DFT results

* Mg3Y3Pd2Au intermetallic in P-62m, (10-10) slab, 19.3 Å slab: mBEEF work function Φ 3.22 eV
* LuHCl in R-3m, sheet, thickness 1 layer: vdW-DF-cx cleaving energy 0.34 J/m²
* Mg3Rh2NiIn3 intermetallic in P-62m, neutral antisite magnesium on the rhodium sublattice, vs. pure elements, 27 atoms/cell: MACE-MPA-0 (machine-learned potential) defect formation energy 0.78 eV
* Cd2HfSnO6 (cadmium hafnium tin oxide) in R3, aluminum at the tin position, 1 in every 4 substituted: HSE06 (remark: doubtful: it includes the strain energy of another functional's geometry) substitution energy -0.45 eV
* super-Cmcm indium(III) antimonide, vanadium at the indium position (site 2 of 2), 1 in every 12 substituted: PBEsol (remark: doubtful) substitution energy 1.15 eV
* hcp copper in P63/mmc: PBEsol volume 11.4 Å^3/atom; vs measured: Cu (Fm-3m): volume = 11.81 Å³/atom (diffraction)
* Y4Bi3PS4 in I-42m: SG4 volume 23.0 Å^3/atom
* ZnMoF6 (zinc molybdenum fluoride) in C2/m, sheet, 2 ML: LDA (VWN) magnetic moment per atom 0.25 μB per atom
* TiNbMo2 intermetallic in Fm-3m: PET-MAD-S 1.6 (machine-learned potential) arithmetic mean of the Voigt and Reuss shear moduli 39.22 GPa, E_VRH 108.1 GPa, c11 213.4 GPa, c12 116.2 GPa, c44 33.96 GPa, Poisson's ratio νH in the Hill approximation 0.379
* RbAu2PSe4 in I222, (010) surface, 16.0 Å film: HISS calculated band gap Eg 2.80 eV
* MgTiZn intermetallic in P4/nmm, copper at the magnesium position, 1 in every 8 substituted: r2SCAN mean density of states in a window of roughly ±0.4 eV centred on EF 0.620 states/eV per atom
* Ba4Pt8AsP3 in C222: r²SCAN+D3(BJ) volume 26.2 Å^3/atom